Computed values

Q: What does RPBE give for the (001) surface of Mn2Pd9I in P-4m2 (slab: large)?
A: The hydrogen adsorption energy calculated with the RPBE functional is -0.01 eV, the RPBE adsorption energy of CO is -0.01 eV and the DFT-RPBE adsorption energy of atomic hydrogen minus that of CO is 0.00 eV.

Q: What does r2SCAN+D4 give for the (0001) surface of LaSiC6 in P6/mmm?
A: The surface energy γ is 0.21 J m-2.

Q: What does DFT-r2SCAN give for ThAgAsO in R-3m?
A: The formation energy per atom is -1.93 eV/atom.

Task: estimate the DFT-r2SCAN result for BaCo2B2 in I4/mmm (face: (0 0 1)).
Answer: A({001})/A_total from the Wulff construction 39 %

Q: What does r2SCAN+U+rVV10 give for Sr2CuO2I2 in I4/mmm?
A: The K_0 is 37 GPa.

Task: estimate the DFT-r2SCAN result for Y2Hf2N3 in C2/m.
Answer: theoretical density 9.03 g cm⁻³, energy above the convex hull of competing phases 45 meV per atom, cohesive energy 6.72 eV/atom and DOS at E_F 0.29 per eV per atom

Q: What does the study of a defect (r2SCAN, against HSE06's band edges) give for In on Cd's site in LiCu4Cd10Ga5S20 in P2?
A: The E_form (mid-gap Fermi level, growth conditions favoring the defect) is -1.14 eV.

Task: estimate the DFT-r2SCAN result for NiMo6Te8 in P-1.
Answer: site magnetic moment (max.) 0.87 Bohr magnetons, saturation magnetisation μ_0M_s 0.00 T and magnitude of the spin polarization at the Fermi level 0.00 %

Q: What does r2SCAN+U give for orthorhombic LaCrO3?
A: The volume is 11.8 Å³/atom.
As measured, it has a volume of 11.71 Å³/atom (diffraction).

Q: What does DFT-r2SCAN give for V6MoTc2 in I4/mmm?
A: The theoretical density is 8.12 g cm⁻³, the energy above the convex hull of competing phases is 5 meV per atom, the cohesive energy is 5.42 eV/atom and the DOS at E_F is 0.64 per eV per atom.

Q: What does HSEsol give for Cs16TlAg8Bi7Br48 in Fm-3m?
A: The calculated E_g is 1.38 eV.

Task: estimate the DFT-r2SCAN result for V(Zn)⁰ in ordered ZnSn0.5Ge0.5As2 in I-4 (Zn-rich growth conditions).
Answer: formation enthalpy 2.27 eV

Task: estimate the DFT-r2SCAN result for P-phase NaNbO3.
Answer: shear elastic modulus 67 GPa and Young's modulus E 170 GPa

Task: estimate the a search for surface states (r2SCAN+rVV10) result for Ca2BiBr in I41/amd (remark: a narrow gap among heavy atoms, without spin-orbit coupling).
Answer: calculated total extent of surface states into the band gap 0.01 eV, calculated in-gap extent of occupied surface states above the bulk VBM 0.00 eV and calculated extent of unoccupied surface states into the band gap 0.01 eV

Task: estimate the DFT-r2SCAN result for NiBi2 in P63/mmc.
Answer: net magnetization 0.00 Bohr magnetons per atom

Task: estimate the the study of adsorption in HSE06 (starting from r2SCAN's structures) result for the (012) surface of YAu3Zn2 in Pmmn.
Answer: ΔE_H* (HSE06) -0.32 eV, adsorption energy E_ads of CO calculated with the HSE06 hybrid functional -0.58 eV and HSE06 adsorption energy of H relative to that of CO 0.26 eV

Task: estimate the DFT-r2SCAN result for Mn6B2C in C2/m.
Answer: theoretical density 6.53 g cm⁻³, energy above the convex hull of competing phases 109 meV per atom, cohesive energy 4.51 eV/atom and DOS at E_F 0.48 per eV per atom

Task: estimate the r2SCAN+rVV10 result for Ba2La8Al2BiO3Te in Cmmm.
Answer: formation energy per atom -1.62 eV/atom

Task: estimate the DFT-r2SCAN result for Mn3Ge in I4mm.
Answer: site magnetic moment (max.) 3.49 Bohr magnetons and magnitude of the spin polarization at the Fermi level 0.00 %
Experimentally, Mn3Ge (hexagonal, P63/mmc) has an ordered moment of 2 μB (for Mn, neutron diffraction).

Q: What does DFT-r2SCAN give for ordered Ga0.75Al0.25N in Pmn21?
A: The theoretical density is 5.43 g cm⁻³, the energy above the convex hull of competing phases is 2 meV per atom and the cohesive energy is 4.78 eV/atom.

Task: estimate the r2SCAN+rVV10 result for the (100) surface of HgB4As4S in I-4.
Answer: surface energy γ 0.68 J m-2

Task: estimate the r2SCAN+rVV10 result for In17CmAs6Se36 in P1.
Answer: calculated E_g 1.07 eV

Q: What does DFT-HSE06 give for zincite (ZnO)?
A: The calculated E_g (direct) is 2.51 eV, the theoretical density is 5.66 g cm⁻³ and the energy above the convex hull of competing phases is -961 meV per atom.
Measurements on it find a band gap of 3.2 eV (300 K) and a density of 5.68 g/cm³ (zincite, from specific gravity).

Q: What does r2SCAN+rVV10 give for Cs3Pt4Sn2 in Fmm2?
A: The volume is 38.7 Å³/atom.